With optB88-vdW, we obtain for Li2MgMn3O8 (R-3m) a largest spin moment on one atom of 2.770 μB. As measured, Li2MgMn3O8 (cation-ordered cubic spinel, P4332) has an ordered moment of 3 μB (powder, for Mn, 1.8 K, SQUID magnetisation isotherm up to 7 T).
Calculations on stannite-type Cu2CoSnS4 with PBEsol yield a largest spin moment on one atom of 1.787 μB.
Calculations on BeCo2O3 (Imm2) with PBE yield a largest spin moment on one atom of 2.207 μB.
With PBE, we obtain for the N_O defect (3-fold site) in ordered Sn0.5Si0.5O2 (Cmmm) (site fraction 1/16) (remark: doubtful) a largest spin moment on one atom of 0.510 μB.